First-principles data

Compound & Symmetry & System & Method & Remark & V/N [Å³ per atom] & experiment \\
\hline
LaSnC & #129 & - & DFT (r2SCAN) & - & 24.2 & - \\
TiTa2NbC4 & #123 & - & mBEEF & - & 10.7 & - \\
C15 TaV2 & #227 & - & DFT (PBEsol) & - & 14.6 & volume 15.29 Å³/atom (diffraction) \\
BSi2P & #122 & pressure: 4 GPa & hybrid DFT (HSE06) & - & 14.7 & - \\
AgBiF4 & #123 & - & DFT (r2SCAN) & - & 15.2 & - \\
K2YO6I & #225 & ε_biax = +1% in the (001) plane & r²SCAN+rVV10 & - & 14.0 & - \\
Pt2Ni4AlGe5 & #139 & - & DFT (PBEsol) & - & 13.4 & - \\
PtPdSi4 & #123 & pressure: 15 GPa & DFT (r2SCAN) & - & 14.7 & - \\
Ca2GaIO6 & #146 & - & DFT (r2SCAN) & - & 14.8 & - \\
wurtzite beryllium sulphide & - & pressure: 16 GPa & DFT (r2SCAN) & - & 12.7 & - \\
CoPdPt2N & #123 & - & HSE12s & doubtful: it relaxed to a cell whose proportions differ from the given one's by over 8% & 13.5 & - \\
lead metastannate & #62 & - & hybrid DFT (HSE06) & - & 13.4 & PbSnO3 (Fd-3m): volume 15.39 Å³/atom (diffraction) \\
CsRbV2N4 & #216 & under uniaxial strain of +1% in the [110] direction & AM05 & - & 17.9 & - \\
RhCu2Ga & P4/mmm & +1% uniaxial strain along [110] & SevenNet-0 (machine-learned potential) & - & 13.0 & - \\
BaCrF6 & #166 & pressure: 8 GPa & SOGGA11 & - & 14.8 & BaCrF6 (R-3m) at ambient pressure: volume 13.83 Å³/atom (diffraction) \\
Sn4PbSeTe4 & #160 & - & hybrid DFT (HSE06) & - & 32.0 & - \\
Sr2Ag2AsPO8 & #38 & - & MACE-MPA-0 (machine-learned potential) & - & 15.3 & - \\
HfWGa & Imma & - & PET-MAD-S 1.6 (machine-learned potential) & - & 17.3 & - \\
magnesium polonide & #216 & - & DFT (PBEsol) & - & 36.4 & - \\
PbSi3CGe3 & Amm2 & - & PET-OMAD-S (machine-learned potential) & - & 18.9 & - \\
SrCa2Ga4 & #71 & ε_biax = +1.2% in the (001) plane & DFT (PBEsol) & - & 25.8 & - \\
Na2ZnSiS2Se2 & #42 & ε_biax = -1.2% in the (010) plane & PET-OMAD-S (machine-learned potential) & - & 23.6 & - \\
MgAgInTe3 & #8 & - & optPBE-vdW & - & 35.2 & - \\
silver aluminum diselenide & #115 & - & vdW-DF3-opt1 & - & 24.3 & AgAlSe2 (I-42d): volume 23.83 Å³/atom (diffraction) \\